Computed values

HfTi6Sn4 in R-3m, (10-11) surface, 4.8 Å film by DFT (r2SCAN) => density of states within about 0.2 eV of the Fermi energy 0.772 states/eV per atom
(001) Na₄O₅U surface in I4/m, #87, 6.9 Å thick by r2SCAN+rVV10 => conduction band minimum below the vacuum level 2.19 eV
Ca₂KRbSb₂ in P4mm, #99, Ba_Rb, substitution level 1/4 by BLYP (remark: doubtful) => theoretical largest gap near EF 1.509 eV
(100) AlFe₂Pd₈ surface in C2/m, #12, 19.8 Å thick by DFT-LDA => density of states within about 0.2 eV of the Fermi energy 0.686 states/eV per atom, spin polarisation in the vicinity of the Fermi level -54.98 %, maximum spin magnetic moment on a single atom 3.440 μB
(001) Co₃Ni₂Pt surface in I4₁/amd, #141, 5.3 Å thick by PET-OMat-S (machine-learned potential) => specific surface energy 2.53 J/m2
CaGe₂Rh₂ in P4/nmm, #129, V_Rh× (5-fold site), calculated in a cell of 30 atoms by hybrid DFT (HSE06) => density of states within about 0.4 eV of the Fermi energy 0.333 states/eV per atom
GeSb₂Te₄ (GST-124) in R3m, #160, Ti_Ge, substitution level 1/7 by PET-OMat-S (machine-learned potential) (remark: doubtful: it includes the strain energy of another functional's geometry) => substitution energy -0.83 eV
(101) Au₂Mg₃Pt surface in P4/mmm, #123, 12.1 Å thick by DFT-LDA => vacuum work function 4.05 eV
Sn2TeSe in P4/mmm by LAK (remark: doubtful: it includes the strain energy of another functional's geometry) => ΔE_mix vs. Fm-3m SnTe and Fm-3m SnSe 28.13 meV/atom
(110) ordered Sr₀.₂Ca₀.₈S surface in C2/m, #12, 11.4 Å thick by DFT (PBEsol) => specific surface energy 1.11 J/m2
Pd4Te in P-421c, (001) surface, 5.7 Å film by hybrid DFT (HSE06) => theoretical band-gap energy 0.00 eV
LaPt₄Zn₆ in P-6m2, #187, V_Zn× (12-fold site), 33-atom supercell, elemental reference states by MACE-MPA-0 (machine-learned potential) => defect formation enthalpy ΔHf 1.48 eV
(110) Cs₂F₆NaTi surface in Fm-3m, #225, 9.3 Å thick by HISS (remark: doubtful: this k-mesh is coarse for a metal) => ionization potential (IP) 5.34 eV
(10-10) Ag₃Al₂Au₃ surface in P-62m, #189, 6.3 Å thick by DFT-LDA => vacuum work function 4.69 eV
(10-11) F₆Mn₂Sr surface in P-31m, #162, 3.5 Å thick by r2SCAN+rVV10 (remark: doubtful: it includes the strain energy of another functional's geometry) => specific surface energy 0.56 J/m2
Co₂NiRb₂S₄ in Fmmm, #69, Ni_Co×, calculated in a cell of 36 atoms by vdW-DF2 => net magnetic moment of the simulation cell (spin only) 7.001 μB, maximum spin magnetic moment on a single atom 0.900 μB
(110) monoclinic C₅V₆ surface in C2/m, #12, 4.2 Å thick by vdW-DF2 => density of states within about 0.2 eV of the Fermi energy 0.876 states/eV per atom
(11-20) Cd₃Mg₂S₄Te surface in R3m, #160, 8.3 Å thick by mBEEF => ionization potential (IP) 6.17 eV
Al₂AsIn₂P₃ in P3m1, #156, Sn_Al (next to 1 As and 3 P), substitution level 1/8 by DD-r2SCANH (remark: doubtful) => theoretical largest gap near EF 0.656 eV, net magnetic moment of the simulation cell (spin only) 0.499 μB, maximum spin magnetic moment on a single atom 0.095 μB
(11-20) Hf₂NZn surface in R-3m, #166, 8.0 Å thick by hybrid DFT (HSE06) => density of states within about 0.2 eV of the Fermi energy 0.380 states/eV per atom
In5GaN4As2 in Cm, neutral Li interstitial, 24-atom cell by hybrid DFT (HSE06) => density of states within about 0.4 eV of the Fermi energy 0.081 states/eV per atom
Ti3Co2Al3 in P-62m by PET-OMat-S (machine-learned potential) => elastic constant C44 72.78 GPa, Hill-averaged Poisson ratio 0.277, speed of sound (longitudinal, polycrystalline) 6.718 km s⁻¹, S-wave velocity of the polycrystalline material 3.729 km s⁻¹, Debye characteristic temperature from elastic data 504.9 K
(110) GaPdZr₂ surface in P4/mmm, #123, 6.4 Å thick by DFT (PBEsol) => vacuum work function 3.99 eV
Cd₂Hg₂SeTe₃ in Pm, #6, Mn_Cd (next to 1 Se and 3 Te), substitution level 1/8 by GAM (remark: doubtful: it includes the strain energy of another functional's geometry) => substitution energy 0.01 eV
Cs3Bi2Cl9 in P321, Sb substituting for Bi, 1 in 4 by PET-OMat-S (machine-learned potential) => substitution energy 0.37 eV
BaCo2S3 in Cmcm, I substituting for S (4-fold site), 1 in 12 by PBEsol+DMFT => max. long-lived d moment (PM state) 1.373 μB, largest instantaneous d-shell moment m_inst 1.806 μB
CsHO in Pnma, (100) surface, 8.8 Å film by DFT (PBEsol) => ionization potential (IP) 3.57 eV
Sc2ZnAl in P4/mmm by DFT (PBEsol) => bulk modulus B 83 GPa
AlPd₂Pt in I4/mcm, #140 by EAM (force field) (remark: doubtful) => frequency of the lowest Γ-point optical mode (negative values denote imaginary frequencies) 108.8 cm^-1
rock-salt ScSe in Fm-3m, Al substituting for Sc, 1 in 16 by DFT (r2SCAN) => density of states within about 0.4 eV of the Fermi energy 0.549 states/eV per atom
Ga2Te5 in I4/m, Ge substituting for Te (4-fold site), 1 in 20 by DD-PBE0 => theoretical largest gap near EF 1.182 eV, theoretical E_gap (HOMO-LUMO) 1.182 eV; vs observed: Ga2Te5 (I4/m): smallest direct gap = 1.36 eV (film, optical absorption corrected for scattering)
CaTiF₆ (calcium fluorotitanate) in Fm-3m, #225, (110)-oriented surface, 11.6 Å thick by hybrid DFT (HSE06) => theoretical direct band gap 5.970 eV